Calculated properties

With SOGGA, we obtain for tetragonal BaTiO3 (P4mm, #99) (-0.8% biaxial strain in the (110) plane) an E_strained − E_unstrained of 1.688 meV atom⁻¹ and an average in-plane stress (σ_xx + σ_yy)/2 (tensile > 0) of -2.418 GPa. Calculations on Li2CaI4 (C2/m) with r²SCAN yield a conduction-band effective mass of 0.82 m₀. Calculations on CsScCdI6 (P312, #149) with HSE yield a Debye temperature from elastic constants of 91.13 K. Calculations on Zr2CSb (P6_3/mmc, #194) with HISS (remark: without LO-TO splitting) yield a maximum zone-center phonon frequency (no LO-TO splitting) of 560 cm-1. With HISS, we obtain for TaSi (I4_1md, #109) a volume per atom of 16.7 Å^3/atom. With GGA-PBEsol, we obtain for pyrite-type SiO2 (Pa-3, #205) (at 1.5 GPa) a volume per atom of 7.3 Å^3/atom. Experimentally, SiO2 (P3221) at ambient pressure has a volume of 12.56 Å³/atom (diffraction). With HSE, we obtain for Li2O (Pnma, #62) a maximum first-shell O–neighbour separation r_max of 2.063 Å. Calculations on FeIrRhGe (F-43m, #216) with r²SCAN (remark: doubtful) yield a formation energy per atom of -0.22 eV atom⁻¹. With PBEsol+DMFT, we obtain for MnAlF5 (Immm, #71) (+0.8% biaxial strain in the (100) plane) a maximum long-time d-shell magnetic moment in the paramagnetic phase of 4.929 μ_B and a highest instantaneous on-site magnetic moment of the d electrons of 4.936 μ_B. With HSE, we obtain for HfTi2C3 (P-3m1) (at 15 GPa) a mean density of states in a window of roughly ±0.4 eV centred on E_F of 0.077 states/eV per atom. Calculations on TaNbAs4 (Cm) (+3% uniaxial strain along [001]) with WC yield an E_strained − E_unstrained of 11.50 meV atom⁻¹ and a uniaxial normal stress (compression negative) of 6.909 GPa. With PET-OMat-S (machine-learned potential), we obtain for VTaNb (I4mm, #107) a volume per atom of 16.7 Å^3/atom. Calculations on Al2AsSb (Pmm2) with r²SCAN yield a longitudinal wave velocity of the polycrystalline aggregate of 5.358 km/s, a polycrystalline shear wave velocity of 3.078 km/s and a Debye temperature from elastic constants of 343.4 K. Calculations on Mg7CdO8 (Cmmm) with r²SCAN yield a formation energy per atom of -2.76 eV atom⁻¹. With GGA-PBEsol, we obtain for rock salt CdSe (at 2 GPa) (remark: without LO-TO splitting) a maximum zone-center phonon frequency (no LO-TO splitting) of 112 cm-1. In experiments on CdSe (phase not stated) at ambient pressure, the zone-centre TO phonon is 171 cm⁻¹ (77 K, A1, Raman scattering). Calculations on Ag2CdGeSe3S (Cm, #8) with HSE (remark: doubtful: it includes the strain energy of another functional's geometry) yield a formation energy per atom of -0.41 eV atom⁻¹.